Simulation summary

When ScBi2FeO6 (R3, no. 146) is calculated with PET-OMat-S (machine-learned potential), the C44 is 45.10 GPa, the Poisson's ratio (Hill) is 0.297, the v_L (polycrystal) is 4.705 km s⁻¹, the aggregate shear-wave velocity V_S is 2.527 km s⁻¹ and the θ_D from elastic constants is 353.2 K.
We ran PET-OMAD-S (machine-learned potential) on Hf3Nb2Al3 (P63/mcm, no. 193) and found that its C44 is 54.65 GPa, its Poisson's ratio (Hill) is 0.313, its v_L (polycrystal) is 4.553 km s⁻¹, its aggregate shear-wave velocity V_S is 2.376 km s⁻¹ and its θ_D from elastic constants is 299.4 K.
We ran PET-OMat-S (machine-learned potential) on CuCo2MnGe2 (P-3m1, no. 164) and found that its C44 is 26.66 GPa.
We ran SevenNet-l3i5 (machine-learned potential) on ordered ZnSe0.5Te0.5 (P3m1, no. 156) and found that its C44 is 17.71 GPa, its Poisson's ratio (Hill) is 0.323, its v_L (polycrystal) is 3.815 km s⁻¹, its aggregate shear-wave velocity V_S is 1.952 km s⁻¹ and its θ_D from elastic constants is 217.8 K.
We ran SevenNet-l3i5 (machine-learned potential) on HgBiO2 (P63/mmc, no. 194) and found that its C44 is 7.95 GPa.
We ran PET-OMat-S (machine-learned potential) on Co3Cu4 (R-3m, no. 166) and found that its C44 is 54.21 GPa.
When Zn3ScGaO6 (R3m, no. 160) is calculated with SevenNet-l3i5+D3(BJ) (machine-learned potential), the C44 is 40.92 GPa.
We ran PET-OMAD-S (machine-learned potential) on LiZn2InSe4 (I-42m, no. 121) and found that its C44 is 26.68 GPa, its Poisson's ratio (Hill) is 0.310, its v_L (polycrystal) is 3.853 km s⁻¹, its aggregate shear-wave velocity V_S is 2.020 km s⁻¹ and its θ_D from elastic constants is 233.6 K.
When BAlN2 (P-4m2) is calculated with PET-MAD-S 1.6 (machine-learned potential), the C44 is 218.9 GPa, the Poisson's ratio (Hill) is 0.214, the H_V (empirical estimate) is 28.74 GPa, the v_L (polycrystal) is 12.41 km s⁻¹, the aggregate shear-wave velocity V_S is 7.483 km s⁻¹ and the θ_D from elastic constants is 1230 K.
We ran PBE+D4 on Te-I and found that its C44 is 49.04 GPa, its Poisson's ratio (Hill) is 0.237, its v_L (polycrystal) is 3.309 km s⁻¹, its aggregate shear-wave velocity V_S is 1.943 km s⁻¹ and its θ_D from elastic constants is 200.7 K. When it is measured, the C44 is 32.7 GPa (trigonal, single crystal, 298 K), the Poisson's ratio is 0.33 (hexagonal), the longitudinal speed of sound is 2610 m/s, the transverse speed of sound is 1.41 km/s (polycrystal, 98% dense, ultrasonic pulse-echo) and the Debye temperature is 153 K (low temperature limit).
We ran DFT-PBE on In2AlAs3 (I-4m2, no. 119) and found that its C44 is 37.75 GPa, its Poisson's ratio (Hill) is 0.271, its H_V (empirical estimate) is 4.406 GPa, its v_L (polycrystal) is 4.370 km s⁻¹, its aggregate shear-wave velocity V_S is 2.450 km s⁻¹ and its θ_D from elastic constants is 269.3 K.
We ran vdW-DF-C09 on B2NP (P-6m2, no. 187) and found that its C44 is 17.22 GPa and its Poisson's ratio (Hill) is 0.281.
We ran SevenNet-l3i5 (machine-learned potential) on Zn4InAlO7 (P63/mmc) and found that its C44 is 44.12 GPa, its Poisson's ratio (Hill) is 0.348, its v_L (polycrystal) is 6.220 km s⁻¹, its aggregate shear-wave velocity V_S is 3.000 km s⁻¹ and its θ_D from elastic constants is 438.3 K.
When MgSnS2 (P4/mmm, no. 123) is calculated with MACE-MPA-0 (machine-learned potential), the C44 is 17.06 GPa, the Poisson's ratio (Hill) is 0.323, the v_L (polycrystal) is 4.652 km s⁻¹, the aggregate shear-wave velocity V_S is 2.381 km s⁻¹ and the θ_D from elastic constants is 284.0 K.
When Sr2MnS4 (I4/mmm) is calculated with PET-OMat-S (machine-learned potential), the C44 is 17.76 GPa, the Poisson's ratio (Hill) is 0.329, the v_L (polycrystal) is 4.685 km s⁻¹, the aggregate shear-wave velocity V_S is 2.365 km s⁻¹ and the θ_D from elastic constants is 277.9 K.
We ran DFT-PBEsol on ordered In0.5Ga0.5Sb (P3m1, no. 156) (remark: doubtful) and found that its C44 is 19.62 GPa, its Poisson's ratio (Hill) is 0.278, its H_V (empirical estimate) is 3.599 GPa, its v_L (polycrystal) is 3.712 km s⁻¹, its aggregate shear-wave velocity V_S is 2.057 km s⁻¹ and its θ_D from elastic constants is 215.9 K.
We ran PET-OMat-S (machine-learned potential) on Li4GaH4 (I4/m, no. 87) and found that its C44 is 45.93 GPa, its Poisson's ratio (Hill) is 0.118, its v_L (polycrystal) is 6.459 km s⁻¹, its aggregate shear-wave velocity V_S is 4.251 km s⁻¹ and its θ_D from elastic constants is 647.4 K.
We ran MACE-MPA-0 (machine-learned potential) on ScNbSn4 (I422, no. 97) and found that its C44 is 25.87 GPa.
We ran MACE-MPA-0 (machine-learned potential) on ordered W0.125Mo0.875N (P3m1, no. 156) and found that its C44 is 198.9 GPa, its Poisson's ratio (Hill) is 0.274, its v_L (polycrystal) is 7.905 km s⁻¹, its aggregate shear-wave velocity V_S is 4.410 km s⁻¹ and its θ_D from elastic constants is 679.9 K.
We ran MACE-MPA-0 (machine-learned potential) on NbMo3C2N2 (P3m1, no. 156) and found that its C44 is 126.7 GPa, its Poisson's ratio (Hill) is 0.324, its v_L (polycrystal) is 8.231 km s⁻¹, its aggregate shear-wave velocity V_S is 4.200 km s⁻¹ and its θ_D from elastic constants is 639.8 K.
When rock salt InSe (Fm-3m, no. 225) is calculated with DFT (r2SCAN), the C44 is 16.17 GPa.
We ran PET-OMat-S (machine-learned potential) on PtCuAl (P3m1, no. 156) and found that its C44 is 53.81 GPa, its Poisson's ratio (Hill) is 0.348, its v_L (polycrystal) is 4.346 km s⁻¹, its aggregate shear-wave velocity V_S is 2.097 km s⁻¹ and its θ_D from elastic constants is 288.8 K.
We ran SevenNet-l3i5 (machine-learned potential) on Zr2TiN2O (I4/mmm, no. 139) and found that its C44 is 55.19 GPa, its Poisson's ratio (Hill) is 0.347, its v_L (polycrystal) is 7.395 km s⁻¹, its aggregate shear-wave velocity V_S is 3.579 km s⁻¹ and its θ_D from elastic constants is 530.9 K.
When BaSc2Si2O8 (P-3c1, no. 165) is calculated with rigid-ion Morse (force field) (remark: doubtful: it relaxed to a cell whose proportions differ from the given one's by over 8%), the C44 is 20.95 GPa, the Poisson's ratio (Hill) is 0.328, the v_L (polycrystal) is 5.477 km s⁻¹, the aggregate shear-wave velocity V_S is 2.769 km s⁻¹ and the θ_D from elastic constants is 359.6 K.
We ran MACE-MPA-0 (machine-learned potential) on MnFeNi6 (P4/mmm, no. 123) and found that its C44 is 129.6 GPa, its Poisson's ratio (Hill) is 0.284, its v_L (polycrystal) is 6.228 km s⁻¹, its aggregate shear-wave velocity V_S is 3.419 km s⁻¹ and its θ_D from elastic constants is 505.6 K.
When TlAlPAs (P3m1, no. 156) is calculated with DFT (r2SCAN), the C44 is 26.77 GPa, the Poisson's ratio (Hill) is 0.280, the v_L (polycrystal) is 4.402 km s⁻¹, the aggregate shear-wave velocity V_S is 2.433 km s⁻¹ and the θ_D from elastic constants is 276.1 K.
When In3PAsSb (P3m1, no. 156) is calculated with DFT-PBE (remark: doubtful), the C44 is 20.96 GPa, the Poisson's ratio (Hill) is 0.304, the H_V (empirical estimate) is 3.150 GPa, the v_L (polycrystal) is 3.789 km s⁻¹, the aggregate shear-wave velocity V_S is 2.012 km s⁻¹ and the θ_D from elastic constants is 213.7 K.
We ran DFT-PBE on La2PN (P4/mmm, no. 123) and found that its C44 is 45.42 GPa, its Poisson's ratio (Hill) is 0.244, its v_L (polycrystal) is 5.264 km s⁻¹, its aggregate shear-wave velocity V_S is 3.065 km s⁻¹ and its θ_D from elastic constants is 353.3 K.
When Pb2MgSe3 (P-3m1, no. 164) is calculated with PET-MAD-S 1.6 (machine-learned potential), the C44 is 36.11 GPa, the Poisson's ratio (Hill) is 0.287, the v_L (polycrystal) is 3.528 km s⁻¹, the aggregate shear-wave velocity V_S is 1.927 km s⁻¹ and the θ_D from elastic constants is 214.8 K.
When HfMoN2 (P-3m1, no. 164) is calculated with PET-OMat-S (machine-learned potential), the C44 is 191.5 GPa, the Poisson's ratio (Hill) is 0.261, the v_L (polycrystal) is 6.502 km s⁻¹, the aggregate shear-wave velocity V_S is 3.696 km s⁻¹ and the θ_D from elastic constants is 549.3 K.
We ran MACE-MPA-0 (machine-learned potential) on Na3H6NbO7 (R3, no. 146) and found that its C44 is 19.60 GPa, its Poisson's ratio (Hill) is 0.289, its v_L (polycrystal) is 4.939 km s⁻¹, its aggregate shear-wave velocity V_S is 2.690 km s⁻¹ and its θ_D from elastic constants is 408.0 K.
We ran MACE-MPA-0 (machine-learned potential) on GaBNSb (P3m1, no. 156) and found that its C44 is 20.78 GPa.